r2SCAN meta-GGA run on cubic Laves phase Pt₂Ca(311) surface finished: vacuum work function = 3.72 eV
HSE06 hybrid DFT run on sodium tellurate (space group P2₁/c) finished: calculated band gap = 3.92 eV
HSE06 with independent particles, at long wavelengths run on MnSnB₂O₆ (space group R-3) finished: zero-frequency IPA birefringence from the HSE06 band structure = 0.073, zero-frequency refractive index n(0) from HSE06 bands in the IPA = 1.77 [experiment: refractive index 1.854 (tusionite, at 589 nm)]
r²SCAN, from the Fermi surface run on SnZrSc (space group P6₃/mmc) finished: average plasma frequency = 3.40 eV
r2SCAN meta-GGA run on Sr3PuN4 (space group Fmm2) finished: D_calc = 6.68 g/cm^3, energy relative to competing phases = 3 meV per atom, cohesive energy (E_coh) = 4.51 eV per atom
phonons at Γ and the response to a field (r²SCAN+rVV10) run on In₂AgPSe₂ (space group I-4m2) finished: static dielectric constant ε_s (AMSET input) = 12.0, effective polar optical phonon energy = 27 meV
AMSET without the carriers' screening of phonons (r²SCAN's bands fitted to HSE06's, with spin-orbit coupling) run on Cu₂SiSe₃ (space group Cc) finished: thermoelectric power from AMSET for 10¹⁹ electrons/cm³ at 600 K = -175 μV K⁻¹, 1/τ_POP (electrons, pure crystal, 600 K) = 21.7 per ps, fraction of electron scattering due to polar phonons in the pure crystal at 600 K = 85 %, electrical conductivity at an electron concentration of 10¹⁹ cm⁻³ and 600 K (AMSET) = 268 S/cm
r2SCAN meta-GGA run on AuSc₃O(001) surface (space group I4/mcm) finished: E_surf = 1.62 J m⁻²
r2SCAN meta-GGA run on Fe₂LuSi₂ (space group I4/mmm) finished: E_f = -0.56 eV per atom
r2SCAN meta-GGA run on Ti₂Sc₂O₇(111) surface (space group C2/m) finished: ionization energy = 6.93 eV
HSE06 hybrid DFT run on TlSbP₂S₆ (space group P2₁) finished: calculated band gap = 2.63 eV [experiment: band gap 2.34 eV (powder, diffuse reflectance)]
r2SCAN meta-GGA run on CrIn₃Mg₂S₈ (space group R-3m) finished: D_calc = 3.86 g/cm^3, energy relative to competing phases = 18 meV per atom, cohesive energy (E_coh) = 3.77 eV per atom
r²SCAN+rVV10, harmonic run on HgIn2GeAs4 (space group I-42m) finished: minimum optical phonon frequency at q = 0 (r2SCAN, imaginary given as negative) = 35 cm-1, ω_max(Γ) (r2SCAN, no LO-TO splitting) = 260 cm-1, lowest phonon frequency at cell-doubling wave vectors from r2SCAN (negative values denote imaginary modes) = 28 cm-1, r2SCAN imaginary soft-mode frequency (most negative value, 0 if none) = 0 cm-1, highest frequency in the r²SCAN phonon dispersion = 264 cm-1, mean vibrational frequency from the r²SCAN functional = 148 cm-1
r2SCAN meta-GGA run on ZnCo₄Ti₃ (space group R-3m) finished: E_f = -0.36 eV per atom
r²SCAN+rVV10 run on YSb₃Te₆ (space group R3m) finished: shear modulus G = 20 GPa, Young's modulus = 50 GPa
HSE06+D3 run on Bi2Se2S (space group R-3m) finished: calculated direct band gap = 0.55 eV, D_calc = 7.67 g/cm^3, energy relative to competing phases = 1 meV per atom